Within r2SCAN+D3(BJ)-ATM, CdHfN2 in #156 is found to have a static dielectric constant of 35.8.

In experiments on Hf0.5Zr0.5O2 (orthorhombic Pca2_1 (ferroelectric), Pca21), the static permittivity is 32 (film, 10 nm, 300 K, capacitance-electric field measurement). HZO (HfZrO4) in #14 was studied in PBEsol, where its static dielectric constant equals 30.8.

In the lab, unstrained NaF (NaCl structure, Fm-3m) shows a static permittivity of 5.1 (single crystal, 298 K). Within PBEsol, rock salt sodium fluoride (under biaxial strain of +0.8% in the (001) plane) is found to have a static dielectric constant of 5.3.

Within r2SCAN+D3(BJ), C12H16ZnN2S8 in C2/m is found to have a static dielectric constant of 5.8.

Within PBEsol, GaBPAs in R3m (remark: doubtful) is found to have a static dielectric constant of 12.1.

Within PBEsol, BaSrZr3O8 in #8 is found to have a static dielectric constant of 17.3.

NaAlSiSe4 in #82 was studied in PBEsol, where its static dielectric constant equals 8.7.

Within PBEsol, Na4UO5 in #87 (uniaxial [001] strain of +2.25%) is found to have a static dielectric constant of 12.3.

Within PBEsol, CaN6 in P21/m is found to have a static dielectric constant of 8.6.

Within PBEsol, Ca2AuO2I in #166 is found to have a static dielectric constant of 9.9.

MgZnO2 in R3m was studied in r2SCAN, where its static dielectric constant equals 7.1.

HgMg3S4 in R3m was studied in PBEsol (remark: doubtful), where its static dielectric constant equals 9.2.